DFT results

Within PBEsol, BaCO3 in R3m, no. 160 is found to have a V/N of 14.9 A^3/atom. In the lab, BaCO3 (Pnma) shows a volume of 15.23 Å³/atom (298 K, diffraction).
Within PBE, BaO2 in I41/amd, no. 141 is found to have a V/N of 25.4 A^3/atom. In experiments on BaO2 (I4/mmm), the volume is 16.52 Å³/atom (diffraction).
Within PET-OMAD-S (machine-learned potential), ordered Sn0.5Ge0.5Te in Imma, no. 74 is found to have a V/N of 28.3 A^3/atom.
rorisite (CaFCl) in P4/nmm was studied in PET-OMat-S (machine-learned potential), where its V/N equals 17.7 A^3/atom. In the lab, it shows a volume of 17.23 Å³/atom (diffraction).
Within PBE, Ge2Sc2Te5 in Cm, no. 8 is found to have a V/N of 29.5 A^3/atom.
LuNi3Al9 in R32 was studied in PBE, where its V/N equals 16.0 A^3/atom.
C2GaV in P3m1, no. 156 was studied in PBEsol (remark: doubtful), where its V/N equals 11.8 A^3/atom.
Cu10Hg2S13Sb4 in I-42m, no. 121 (-1% (001) biaxial strain) was studied in PBEsol, where its V/N equals 19.3 A^3/atom.
Within PET-OMAD-S (machine-learned potential), NaNO2 in Imm2 is found to have a V/N of 13.4 A^3/atom. Measurements on it find a volume of 13.00 Å³/atom (30 K, diffraction).
Within PET-MAD-S 1.6+D3(BJ) (machine-learned potential), ordered MoSSe0.5Te0.5 in P3m1, no. 156 is found to have a V/N of 20.1 A^3/atom.
B6P in R-3m (at 1.5 GPa) was studied in WC, where its V/N equals 8.9 A^3/atom.
Within PET-OMat-S (machine-learned potential), ordered NiGe0.25Si0.75 in Pm, no. 6 (+1.5% (001) biaxial strain) is found to have a V/N of 12.7 A^3/atom.
Within PET-OMat-S (machine-learned potential), γ-N4Si3 in Fd-3m, no. 227 is found to have a V/N of 8.4 A^3/atom. As measured, N4Si3 (P63/m) has a volume of 10.39 Å³/atom (150 K, diffraction).
Al2O6SrTi in I-42m, no. 121 was studied in SevenNet-l3i5 (machine-learned potential), where its V/N equals 10.2 A^3/atom.
dhcp Al in P63/mmc was studied in PET-OMat-S (machine-learned potential), where its V/N equals 16.4 A^3/atom. Experimentally, Al (Fm-3m) has a volume of 16.41 Å³/atom (diffraction).
MoSeTe in R3m, no. 160 was studied in PBE+D3(BJ), where its V/N equals 21.8 A^3/atom.
ordered In0.5Al0.5Sb in R3m, no. 160 (at 1 gigapascals) was studied in PBE, where its V/N equals 32.5 A^3/atom.
ThWB4 in Cmmm was studied in SevenNet-0 (machine-learned potential), where its V/N equals 11.4 A^3/atom.
As2Co2Cs in I4/mmm, no. 139 was studied in PET-OMat-S (machine-learned potential), where its V/N equals 22.1 A^3/atom.
Within r²SCAN, AlIr in R-3m, no. 166 is found to have a V/N of 14.1 A^3/atom.
Within PBE, Sr10As5ClBr4 in R-3m is found to have a V/N of 34.1 A^3/atom.
AlZn in R-3m, no. 166 (+1% (0001) biaxial strain) was studied in PBE, where its V/N equals 16.0 A^3/atom.
Within r²SCAN, ordered Hg0.5Zn0.5Te in R3m, no. 160 is found to have a V/N of 31.7 A^3/atom.
ordered WS0.75Se1.25 in P3m1, no. 156 (+2% (0001) biaxial strain) was studied in PBE+D3(BJ), where its V/N equals 19.5 A^3/atom.